Computed values

According to RPBE, a (100) film of Pt2GeSi (film thickness ~7 Å, plane indexed on the ordered lattice, Sn replacing the outermost Ge atoms) has a density of states within about 0.2 eV of the Fermi level of 0.397 states/eV per atom.
At the r²SCAN level, the (001) surface of pyrite-type NiS2 (space group Pa-3) (8.3 Å film) shows a work function of 4.9 eV.
According to rigid-ion Morse (force field), α-quartz germanium dioxide (space group No. 154) has a volume of 17 Å³ per atom. In the lab, GeO2 (P3221) shows a volume of 13.54 Å³/atom (298 K, diffraction).
At the r²SCAN level, the KCaCO3F (11-20) surface (space group No. 187) (5.2-Å-thick slab) shows an ionization potential of 5.9 eV.
According to GGA-PBEsol, Ag3In4 (space group Amm2) has a density of states within about 0.4 eV of the Fermi level of 0.340 states/eV per atom, a shear modulus (Hill average) of 12.55 GPa, a Young's modulus (Hill average) of 35.38 GPa and a Poisson's ratio (Hill average) of 0.410.
According to GGA-PBE, the PVO4 (100) surface (space group No. 82) (5.2-Å-thick slab) has an ionization potential of 5.6 eV.
At the PET-OMat-S (machine-learned potential) level, Ti2HfCN2 (space group Imm2) shows a formation energy of -1.5 eV per atom.
At the r²SCAN level, a (10-11) film of CaZn2Sb2 (about 14 Å thick, with Mg for the outermost Zn) shows a calculated band gap of 0.8 eV.
According to GGA-PBE, the hafnium titanate (001) surface (space group No. 13) (5.1-Å-thick slab) has a surface energy of 1.0 J/m².
According to r²SCAN, tantalum pentoxide (space group No. 59) (remark: doubtful: it includes the strain energy of another functional's geometry) has a formation energy of -3.1 eV per atom. Measurements on Ta2O5 (phase not stated) find a formation enthalpy of -2048 kJ/mol (298 K).
According to GGA-PBE, zinc-blende InSb (space group F-43m) has a bulk modulus of 37 GPa. As measured, InSb (F-43m) has a bulk modulus of 46.5 GPa (300 K, from single-crystal elastic constants).
At the MACE-MPA-0+D3(BJ) (machine-learned potential) level, the HZO (010) surface (space group No. 7) (15.1-Å-thick slab) shows a surface energy of 1.9 J/m².